DFT results

Q: What does PBEsol give for Sr2LaNbO6 in Pmm2?
A: The volume is 17 Å³/atom.

Q: What does PBEsol give for LaCu2 in P6/mmm?
A: The lattice constant a is 4.279 Å, the lattice constant c is 3.741 Å, the density is 7.445 g/cm³, the mean distance to the nearest neighbour is 2.680 Å, the shortest distance from La to its first shell of neighbours is 3.099 Å and the longest distance from La to its first shell of neighbours is 3.099 Å.
Experiment gives it a = 4.346, c = 3.82 Å (300 K, powder X-ray diffraction).

Q: What does rev-vdW-DF2 give for Ag5Cu2Al5 in No. 156?
A: The density of states within about 0.4 eV of the Fermi level is 0.316 states/eV per atom.

Q: What does LDA give for Ga5Sb4As in No. 160?
A: The theoretical band gap is 0.0 eV.
Experiment gives GaAs0.2Sb0.8 (alloy, F-43m) a band gap of 0.68 eV (polycrystal, 300 K, optical).